[PW91] rhombohedral IrCo3GeSi3 (space group R3), under an applied pressure of 5 GPa: average volume per atom = 12 A^3/atom
[DFT-PBEsol] B27 TiSi, ε_biax = +3% in the (001) plane: average volume per atom = 15 A^3/atom
[DFT-r2SCAN] hexagonal LaPd5 (space group P6/mmm), ε_biax = -3% in the (0001) plane: average volume per atom = 18 A^3/atom; vs expt.: unstrained LaPd5 (P6/mmm): volume = 17.97 Å³/atom (diffraction)
[DFT-PBEsol] tetragonal W4AlN5 (space group I4/m), under an applied pressure of 3 GPa: average volume per atom = 10 A^3/atom
[DFT-PBEsol] monoclinic In3Al2GaP3As3 (space group Cm), -1% [001] uniaxial strain: average volume per atom = 24 A^3/atom
[DFT-PBEsol] monoclinic Pb3CdSe4 (space group C2/m), ε_biax = +1.5% in the (100) plane: average volume per atom = 27 A^3/atom
[DFT (LDA)] hexagonal InPbSi (space group P6_3/mmc), under an applied pressure of 1.5 GPa: average volume per atom = 22 A^3/atom
[MACE-MPA-0 (machine-learned potential)] orthorhombic Hf2ZrTaO8 (space group Pmm2): average volume per atom = 11 A^3/atom
[DFT-PBEsol] monoclinic Si5GeN8 (space group Cc), -0.8% [100] uniaxial strain: average volume per atom = 11 A^3/atom
[rev-vdW-DF2] rhombohedral CdPSe3 (space group R-3), ε_biax = +1% in the (0001) plane: average volume per atom = 25 A^3/atom
[PET-OMat-S (machine-learned potential)] tetragonal WS3 (space group P4/ncc) (remark: doubtful: it relaxed to a cell whose proportions differ from the given one's by over 8%): average volume per atom = 28 A^3/atom
[GFN1-xTB (tight binding)] rhombohedral CSi3 (space group R3m): average volume per atom = 16 A^3/atom
[DFT-r2SCAN] Ba2PbO4 (space group Pbam): average volume per atom = 18 A^3/atom; vs expt.: Ba2PbO4 (I4/mmm): volume = 17.44 Å³/atom (diffraction)
[revPBE] α-Ti (space group P6_3/mmc): average volume per atom = 18 A^3/atom; vs expt.: volume = 17.66 Å³/atom (diffraction)
[PET-MAD-S 1.6 (machine-learned potential)] hexagonal NaZn3B (space group P6/mmm), under an applied pressure of 6 GPa: average volume per atom = 14 A^3/atom
[DFT-PBE] cubic V2ReRu (space group Fm-3m): average volume per atom = 14 A^3/atom